Computed values

Formula	Space group	System	expt.	Method	Remark	Result
Sr2ScTaO6	P4/mmm	on the lattice of Sr2FeTaO6	-	PBEsol	-	calculated smallest direct gap 1.187 eV
SnO2	P6_222	-	SnO2 (P42/mnm): volume = 11.97 Å³/atom (diffraction)	rigid-ion Morse (force field)	-	volume per atom 24 Å³/atom
Ca2Hg2CTe	P-6	-	-	PET-OMat-S (machine-learned potential)	-	heat of formation 0.0 eV/atom
PdTe2	Pa-3	-	PdTe2 (P-3m1): volume = 23.90 Å³/atom (113 K, diffraction)	PET-OMat-S (machine-learned potential)	-	volume per atom 25 Å³/atom
YLaAl2O6	P-3m1	-	-	revTPSS	-	harmonic mean of the directional hole effective masses 1.637 m0
HgZn3S3Te	Cm	-0.75% uniaxial strain along [001]	-	r2SCAN	-	strain energy per atom 0.235 meV/atom; uniaxial stress (tension positive) -0.438 GPa
NaCl-type VH	-	-	-	MACE-MPA-0 (machine-learned potential)	doubtful: the cell is unstable against strain in DFT	K_0 190 GPa
PbSnSeTe	R3m	-2.4% biaxial strain in the (0001) plane	-	PET-OMat-S (machine-learned potential)	-	strain energy per atom 6.040 meV/atom; average of the two in-plane principal stresses (tension taken as positive) -1.231 GPa